Mg$_2$ZrO$_4$ (Imma); DD-RSH-CAM with spin-orbit coupling; calculated band gap: 7.33 eV
ordered Hf$_{0.5}$Zr$_{0.5}$S$_3$ (Pm); HSE06 hybrid DFT; calculated band gap: 1.91 eV
MgAl2S4 (R-3m), start: r²SCAN; GW (G₀W₀@r2SCAN); calculated band gap: 3.92 eV; vs expt.: MgAl2S4 (Pnma): band gap = 4.14 eV (single crystal, 300 K, optical energy gap)
Li$_2$CdGeSe$_4$ (Pmn2$_1$); HSE06 hybrid DFT; calculated band gap: 2.53 eV; vs expt.: Li2CdGeSe4 (orthorhombic): band gap = 2.5 eV
In$_3$AsS$_2$ (Pmma); r2SCANh; calculated band gap: 1.31 eV
ZrSnTe (P4/nmm); r2SCAN+rVV10; calculated band gap: 0.00 eV
CaIn$_2$As$_2$ (P6$_3$/mmc); HSE06 hybrid DFT; calculated band gap: 0.45 eV
KNaMg3O4 (Cm); HSE06 hybrid DFT; calculated band gap: 4.09 eV